Calculated properties

## ordered Al₀.₅Ga₁.₅O₃ in R3, +1.6% biaxial strain parallel to (10-10)
DFT-PBEsol results
lattice constant c: 13.56 Å
density: 5.733 g/cm³
mean distance to the nearest neighbour: 1.913 Å
shortest distance from O to its first shell of neighbours: 1.883 Å
longest distance from O to its first shell of neighbours: 2.136 Å
strain normal to the (10-10) plane: -1.160 %

## NbP in P-6m2, -0.75% biaxial strain in the (10-10) plane
DFT-r2SCAN results
lattice constant c: 3.298 Å
density: 6.491 g/cm³
mean distance to the nearest neighbour: 2.532 Å
shortest distance from Nb to its first shell of neighbours: 2.532 Å
longest distance from Nb to its first shell of neighbours: 2.537 Å
strain normal to the (10-10) plane: 0.674 %
lab value: unstrained NbP (β-NbP): density = 6.48 g/cm³

## ordered Mg₀.₅Zn₀.₅O in P4/mmm, -1.5% biaxial strain parallel to (100)
DFT-PBE results
lattice constant c: 4.226 Å
density: 5.199 g/cm³
mean distance to the nearest neighbour: 2.113 Å
shortest distance from Zn to its first shell of neighbours: 2.113 Å
longest distance from Zn to its first shell of neighbours: 2.145 Å
strain normal to the (100) plane: 1.014 %

## MoO₇Sr₃Ti in I4mm, uniaxial strain ∥ [100]: -1.6%
DFT-PBEsol results
lattice constant c: 20.62 Å
density: 5.574 g/cm³
mean distance to the nearest neighbour: 2.098 Å
shortest distance from Mo to its first shell of neighbours: 1.917 Å
longest distance from Mo to its first shell of neighbours: 2.073 Å
mean transverse strain: 0.373 %

## AgB₂C₂Cu in P-3m1
rev-vdW-DF2 results
remark: doubtful
lattice constant c: 9.117 Å

## Rh₃Si₂ in P-3m1, +1.5% biaxial strain parallel to (10-10)
DFT-PBEsol results
lattice constant c: 5.147 Å
density: 8.629 g/cm³
mean distance to the nearest neighbour: 2.381 Å
shortest distance from Rh to its first shell of neighbours: 2.356 Å
longest distance from Rh to its first shell of neighbours: 2.903 Å
strain normal to the (10-10) plane: -1.370 %

## AlNaTe₂ in I4/mcm, uniaxial strain ∥ [100]: +3%
DFT-PBEsol results
lattice constant c: 6.769 Å
density: 4.523 g/cm³
mean distance to the nearest neighbour: 2.824 Å
shortest distance from Te to its first shell of neighbours: 2.647 Å
longest distance from Te to its first shell of neighbours: 2.647 Å
lab value: unstrained AlNaTe2 (I4/mcm): c = 6.71 Å

## AgAuCu₂Sn₂ in I4mm, +2% biaxial strain parallel to (100)
DFT-PBE results
lattice constant c: 13.08 Å
density: 9.660 g/cm³
mean distance to the nearest neighbour: 2.739 Å
shortest distance from Cu to its first shell of neighbours: 2.669 Å
longest distance from Cu to its first shell of neighbours: 2.968 Å
strain normal to the (100) plane: -2.440 %

## Ga₂LiSc₂ in P4/mbm, -2.4% biaxial strain parallel to (100)
DFT-r2SCAN results
lattice constant c: 4.011 Å
density: 4.189 g/cm³
mean distance to the nearest neighbour: 2.686 Å
shortest distance from Sc to its first shell of neighbours: 2.779 Å
longest distance from Sc to its first shell of neighbours: 3.655 Å
strain normal to the (100) plane: 2.211 %

## ordered CdS₀.₄Se₀.₄Te₀.₂ in I-4m2, -0.75% biaxial strain parallel to (100)
DFT-PBEsol results
lattice constant c: 29.96 Å
density: 5.466 g/cm³
mean distance to the nearest neighbour: 2.592 Å
shortest distance from S to its first shell of neighbours: 2.542 Å
longest distance from S to its first shell of neighbours: 2.552 Å
strain normal to the (100) plane: 0.756 %

## ordered Cd₀.₅Zn₀.₅Cl₂ in I-4, -1% biaxial strain parallel to (100)
DFT-PBEsol results
lattice constant c: 10.43 Å
density: 3.207 g/cm³
mean distance to the nearest neighbour: 2.298 Å
shortest distance from Zn to its first shell of neighbours: 2.263 Å
longest distance from Zn to its first shell of neighbours: 2.264 Å

## tetragonal lead titanate in P4mm, +1.2% biaxial strain parallel to (100)
DFT-PBE results
lattice constant c: 4.809 Å
density: 7.085 g/cm³
mean distance to the nearest neighbour: 1.990 Å
shortest distance from Pb to its first shell of neighbours: 2.481 Å
longest distance from Pb to its first shell of neighbours: 2.489 Å
strain normal to the (100) plane: -0.864 %
lab value: unstrained PbTiO3 (P4mm): density = 7.9 g/cm³ (single crystal); unstrained PbTiO3 (tetragonal, P4mm): a = 3.902, c = 4.147 Å